## weissbergite (thallium antimony disulfide) [P-1, #2]
r²SCAN+rVV10 results
volume per atom: 26.7 Å^3/atom
expt.: volume 26.66 Å³/atom (diffraction)

## GeSi2S6 [C2/c, #15]
r²SCAN results
volume per atom: 22.9 Å^3/atom

## Cs2NaAl3F12 [R-3m, #166]
r²SCAN results
volume per atom: 14.4 Å^3/atom
expt.: volume 14.44 Å³/atom (diffraction)

## fluorite-type niobium dihydride
r²SCAN results
volume per atom: 7.8 Å^3/atom
expt.: volume 7.92 Å³/atom (diffraction)

## Cs2NaAuF6 [I4/mmm, #139]
r²SCAN results
volume per atom: 18.3 Å^3/atom

## CsLuW2O8 [P2/c, #13]
r²SCAN results
volume per atom: 14.9 Å^3/atom
expt.: volume 14.43 Å³/atom (diffraction)

## Ga2Ge2O7 [C2/m, #12]
r²SCAN results
volume per atom: 11.2 Å^3/atom

## ZrNbC2 [R-3m, #166]
r²SCAN results
volume per atom: 12.1 Å^3/atom

## Sr2AlNbO6 [Fm-3m]
r²SCAN results
volume per atom: 11.8 Å^3/atom

## rhombohedral perovskite caesium germanium bromide
r²SCAN+rVV10 results
volume per atom: 34.8 Å^3/atom

## Ba4FeTaO8 [Cmmm, #65]
r²SCAN+U results
volume per atom: 15.8 Å^3/atom

## Cs2Pb(NO3)2Cl2 [I4_1/amd, #141]
r²SCAN results
volume per atom: 20.6 Å^3/atom
expt.: volume 20.52 Å³/atom (298 K, diffraction)